Computed values

We ran DFT (PBEsol) on Mn₂Ag₂AlS₆ in C2/m, No. 12 and found that its minimum interatomic distance is 2.281 Å.

We ran DFT (PBEsol) on As substituting for S (6-fold site) in SrCuInS3 in Cmcm (1 in 18) (remark: doubtful) and found that its M_tot per cell is 0.151 μ_B and its maximum spin magnetic moment on a single atom is 0.021 μ_B.

We ran DFT (PBEsol) on TiNb (110) in P4/mmm, No. 123 (7.2 Å thick layer) and found that its γ_surf is 2.19 J m-2.

We ran r2SCAN meta-GGA on a neutral missing Na atom (V(Na)) in Cs₂NaMnH₆ in P-3m1, No. 164 (relative to the pure elements, supercell of 60 atoms) and found that its formation energy E_f is 0.98 eV.

When a neutral missing Sn atom (V(Sn)) in MgSc₂SnN₄ in Pmm2, No. 25 (relative to the pure elements, supercell of 32 atoms) is calculated with r2SCAN meta-GGA, the formation energy E_f is 6.72 eV.

We ran HSE06 hybrid DFT on Zn₃STe₂ (100) in Imm2, No. 44 (12.4 Å thick layer) and found that its calculated minimum direct band gap is 2.755 eV.

We ran revTPSS on a freestanding sheet of molybdenum ditelluride in P-6m2, No. 187 (1-layer slab) and found that its EA is 3.88 eV. Experiment gives MoTe2 (P63/mmc) an electron affinity of 4.14 eV (film, 5.6 nm, UPS valence edge combined with the Tauc gap).

We ran EAM (force field) on the (311) surface of Au3Cu in Pm-3m (7.2 Å film) and found that its γ_surf is 1.51 J m-2.

When Ni₄Zn (10-11) in R-3m, No. 166 (8.6 Å thick layer) is calculated with DFT (PBEsol), the N(E) within ~0.2 eV of EF is 1.381 states/eV per atom, the spin polarisation in the vicinity of the Fermi level is -63.13 % and the maximum spin magnetic moment on a single atom is 0.733 μ_B.

When the (010) surface of Ru3Ga2Al in Cmmm (6.3 Å film) is calculated with TM, the N(E) within ~0.2 eV of EF is 0.996 states/eV per atom.

When a neutral Te-on-Sc antisite defect (Te(Sc)) (next to 1 Se, 2 Si and 3 Te) in Sc₆Si₂Te₃Se in P-1, No. 2 (36 atoms/cell) is calculated with rev-vdW-DF2, the N(E) within ~0.4 eV of EF is 0.379 states/eV per atom.

We ran HSE06 hybrid DFT on a (001)-oriented film of Ti₃SiC (film thickness ~12 Å, plane indexed on the ordered lattice, Nb replacing the outermost Ti atoms) and found that its N(E) within ~0.2 eV of EF is 0.420 states/eV per atom.

We ran MACE-MPA-0 (machine-learned potential) on a neutral missing Cr atom (V(Cr)) (site 4 of 4) in KCr₃S₅ in C2/m, No. 12 (relative to the pure elements, supercell of 36 atoms) (remark: not the ground state) and found that its formation energy E_f is 2.81 eV.

When Ca3MnCo2Ru3P6 in F222 is calculated with DFT (PBEsol), the ΔEf is -0.93 eV per atom.

When a neutral missing Hf atom (V(Hf)) (site 2 of 5) in Hf₈C₃N₃ in P-1, No. 2 (28 atoms/cell) is calculated with DFT (PBEsol), the N(E) within ~0.4 eV of EF is 0.374 states/eV per atom.

When a freestanding sheet of MnS₅F in P1, No. 1 (1-layer slab) is calculated with r2SCAN+rVV10, the calculated VBM–CBM gap is 0.00 eV.

When a neutral Y vacancy in YRu2Zn2C in P4/mmm (24-atom cell, from the pure elements) is calculated with PET-OMAD-S (machine-learned potential), the formation energy E_f is 4.00 eV.

We ran HSE06 hybrid DFT on a neutral missing In atom (V(In)) (site 2 of 2) in ScInO₃ in R3, No. 146 (40 atoms/cell) and found that its average outward breathing displacement of the defect's nearest neighbours is 0.179 Å and its greatest distance moved by any host atom is 0.188 Å.

When TaW₃Si₈ (001) in C2/m, No. 12 (11.9 Å thick layer) is calculated with r2SCAN meta-GGA, the work function Φ is 4.37 eV.

We ran OFR2 on a La atom occupying a Sc lattice site (La(Sc)) in K₂ScRuO₆ in Fm-3m, No. 225 (site fraction 1/4) and found that its N(E) within ~0.4 eV of EF is 0.429 states/eV per atom.

When Pb₅S₃SeTe (100) in Imm2, No. 44 (8.5 Å thick layer) is calculated with HISS+SOC (remark: doubtful: it includes the strain energy of another functional's geometry), the γ_surf is 0.19 J m-2.

When a neutral C interstitial (Cᵢ) in Zr₄NbCN₄ in Cm, No. 8 (relative to the pure elements, supercell of 30 atoms) is calculated with PET-MAD-S 1.6 (machine-learned potential), the formation energy E_f is 3.73 eV.

We ran r2SCAN+SOC on PdPtAuZn in I4/mmm, No. 139 and found that its calculated VBM–CBM gap is 0.00 eV.

We ran PET-OMat-S (machine-learned potential) on HfCoNiGa in F-43m, No. 216 and found that its Hill shear modulus is 41.46 GPa, its E_Hill is 114.4 GPa, its elastic constant C11 is 187.1 GPa, its elastic constant C12 is 145.2 GPa, its elastic constant C44 is 65.25 GPa and its Hill-averaged Poisson ratio is 0.380.

When Lu substituting for In in corundum-type In2O3 in R-3c (1 in 12) is calculated with DFT (PBEsol), the substitutional energy is -4.69 eV.

When Ta4VPd in Amm2 is calculated with MACE-MPA-0 (machine-learned potential), the Hill shear modulus is 56.02 GPa, the E_Hill is 153.4 GPa, the maximum zone-centre vibrational frequency of the computational cell is 192.9 1/cm, the alloy formation enthalpy from the Cmmm parent compounds V₅Pd and Ta₅Pd is 12.17 meV atom⁻¹, the Hill-averaged Poisson ratio is 0.369 and the vL (polycrystal) is 4.332 km s⁻¹.

We ran r2SCAN meta-GGA on a (111)-oriented film of Hf₂Co₆B (film thickness ~9 Å, plane indexed on the ordered lattice, Ni replacing the outermost Co atoms) (remark: doubtful) and found that its work function Φ is 4.76 eV.

When an As atom occupying a Ge lattice site (As(Ge)) in Ru₄GeSi₃ in P4/mmm, No. 123 (site fraction 1/4) is calculated with HSE06 hybrid DFT, the N(E) within ~0.4 eV of EF is 0.126 states/eV per atom.

We ran DFT (PBEsol) on Sc₂CuGa₂ (010) in C2/m, No. 12 (4.1 Å thick layer) and found that its γ_surf is 1.65 J m-2.

When Zr₂SnS₆ in P-3m1, No. 164 is calculated with B3PW91, the calculated width of the largest electronic gap close to EF is 2.095 eV and the calculated HOMO-LUMO energy gap ΔEHL is 2.095 eV.

We ran DFT (PBEsol) on a neutral missing Nb atom (V(Nb)) in NbCoTe₂ in P3m1, No. 156 (36 atoms/cell) (remark: doubtful: the moment doesn't fit the electron count, so bands are partly filled on this k-mesh) and found that its M_tot per cell is 2.272 μ_B and its maximum spin magnetic moment on a single atom is 0.913 μ_B.

We ran r2SCAN meta-GGA on a Ni atom occupying an Ir lattice site (Ni(Ir)) in Ca₄Ir in I4₁/amd, No. 141 (site fraction 1/6) and found that its lattice parameter along the a axis is 9.035 Å, its unit cell dimension c is 8.250 Å, its average of the 8 shortest interatomic distances from the doping site is 3.014 Å and its relative change in volume per atom is 0.213 %.